- Ba2SrZr3O9 (P4/mmm), on the lattice of Ba2SrTi3O9: PBEsol mean nearest-neighbor separation 2.134 Å, mean bond length between the Zr site and its 6 nearest neighbours 1.978 Å
- SrCuSb (P6_3/mmc, hexagonal), +1% biaxial strain in the (0001) plane: PET-MAD-S 1.6 (machine-learned potential) strain-induced change in total energy 2.008 meV atom⁻¹, mean in-plane stress (negative in compression) 1.216 GPa
- fcc Au: r2SCAN average DOS within approximately ±0.2 eV of the Fermi level 0.272 states/eV per atom, mean Fermi speed 14.16 10⁵ m/s, directionally averaged bare plasma frequency 9.118 eV, (ρλ)_avg over directions 8.528 10⁻¹⁶ Ω m²; vs observed: plasma energy = 8.6 eV (Drude fit to optical data)
- MnPtNi2 (Pmmm, orthorhombic), +0.5% uniaxial strain along [001]: PBE theoretical band gap 0.00 eV
- beta-GaS (P6_3/mmc, hexagonal): MACE-MPA-0+D3(BJ) (machine-learned potential) mean atomic volume 22.1 Å³ per atom; vs observed: volume = 21.57 Å³/atom (diffraction)
- Ta3Te5Se (Cm, monoclinic): PBE mass density 9.116 g/cm3, mean nearest-neighbor separation 2.719 Å, unit-cell parameter a 19.72 Å, length of lattice vector b 3.645 Å, c-axis length 6.388 Å, conventional unit-cell parameter β 91.86 °
- K2GeAs2 (Ibam, orthorhombic): PBEsol conduction-band effective mass 1.08 m_0
- Gd5Zn2Sn (I4/mcm): PBE+U mean atomic volume 27.5 Å³ per atom
- La2InAl2Sb (Imm2), -1% biaxial strain in the (001) plane: PBE strain-induced change in total energy 1.755 meV atom⁻¹, mean in-plane stress (negative in compression) -0.986 GPa
- BaSrRu2O6 (Imm2, orthorhombic): LDA average DOS within approximately ±0.2 eV of the Fermi level 0.673 states/eV per atom, spin polarization near the Fermi level -4.54 %, largest local magnetic moment (spin contribution) 0.796 μB
- In3N2As (Imm2, orthorhombic): PBEsol unit-cell parameter a 3.726 Å, length of lattice vector b 11.35 Å, c-axis length 5.344 Å, mass density 6.575 g/cm3, mean nearest-neighbor separation 2.236 Å
- MgCdS2 (P3m1, trigonal), +1.5% uniaxial strain along [11-20]: HSE06@PBE theoretical E_g (direct) 2.806 eV